Calculated properties

PET-OMat-S (machine-learned potential) predicts that CuGa₂MnRu₄ (space group P4/mmm, tetragonal) has a volume of 13.4 Å³ per atom.

rev-vdW-DF2 predicts that AuFeFBr3 (space group P1) has a largest spin moment on one atom of 3.679 μB.

HSE06+D3 gives SbNO2F6 (space group Cmmm) (at 8 GPa) a theoretical smallest direct gap of 6.388 eV and a median energy of the optical transitions of 14.35 eV.

HSE06 hybrid DFT gives ordered Sc₀.₄In₀.₂Ga₀.₄N (space group P1̄, triclinic) (P1̄ atomic arrangement with 56% mixed pairs) (remark: doubtful: it includes the strain energy of another functional's geometry) an energy relative to the C2/m order of -0.627 meV/atom.

r2SCAN meta-GGA predicts that Sc3InS6 (space group Cmc21) has an energy of formation of -1.74 eV per atom.

vdW-DF2 predicts that Ag₂SSe₂Si (space group Cmc2₁, orthorhombic) has an energy of formation of -0.32 eV per atom.

r2SCAN meta-GGA gives MoO₅P (space group C2/c, monoclinic) (pressurized to 8 GPa) a change in volume of -10.35 %.

SevenNet-l3i5 (machine-learned potential) gives Li₃S₃TeV (space group R3m, rhombohedral) (remark: without LO-TO splitting) a top optical phonon of 494 cm⁻¹.

r2SCAN meta-GGA gives TaNb3N4 (space group C2/c) a density of 10.05 g/cm³, a mean distance to the nearest neighbour of 2.200 Å, a lattice constant a of 5.931 Å, a lattice constant b of 10.28 Å, a lattice constant c of 6.329 Å and a β of the conventional cell of 117.9 °.

HSE06+D3 predicts that Bi₅S₄SbTe₅ (space group P3m1, trigonal) ((0001)-plane biaxial strain: +2%, cell clamped out of plane) has a theoretical smallest direct gap of 0.666 eV, an energy relative to the unstrained cell of 6.984 meV/atom and a mean in-plane stress, positive in tension of 1.820 GPa.

DFT (PBEsol) gives CoMn₁₅ (space group Cmmm, orthorhombic) (remark: doubtful) a bulk modulus of 121 GPa.

rigid-ion Morse (force field) gives alpha-quartz silicon(IV) oxide (space group P3₂21, trigonal) a volume of 12.7 Å³ per atom. In experiments on SiO2 (P3221), the volume is 12.56 Å³/atom (diffraction).